First-principles data

Sc10Ag8SnSi (I4/mmm) by vdW-DF3-opt2 → calculated energy band gap 0.00 eV
NbCo(010) surface (#62), 5.9 Å film by hybrid DFT (HSE06) → calculated energy band gap 0.00 eV
HfTa2C2(010) surface (#71), 4.3 Å film by DFT (r2SCAN) → calculated energy band gap 0.00 eV
CrPtNi3 (#12) by WC → calculated energy band gap 0.00 eV
NbW2Mo4 (I4mm), (100) surface, 4.7 Å film by DFT (r2SCAN) → calculated energy band gap 0.00 eV
In2Te (P-3m1) by hybrid DFT (HSE06) → calculated energy band gap 0.00 eV
Fe2Co2Pd4AsP3 (#42) by AM05 → calculated energy band gap 0.00 eV
Li2O (lithia) (#136), (001) surface, 18.4 Å film by DFT (PBEsol) → calculated energy band gap 3.12 eV [expt.: bulk Li2O (Fm-3m): band gap 8.0 eV]
B2NP (#26) by HLE17 → calculated energy band gap 1.89 eV
ScPdIn2, (001) thin film, about 11 Å thick (on the ordered crystal's own axes) by hybrid DFT (HSE06) → calculated energy band gap 0.00 eV
Cr8N (P42/mnm) by hybrid DFT (HSE06) → calculated energy band gap 0.00 eV
PtB, (11-20) film, about 9 Å thick, with Ag for the outermost Pt by DFT (PBEsol) → calculated energy band gap 0.00 eV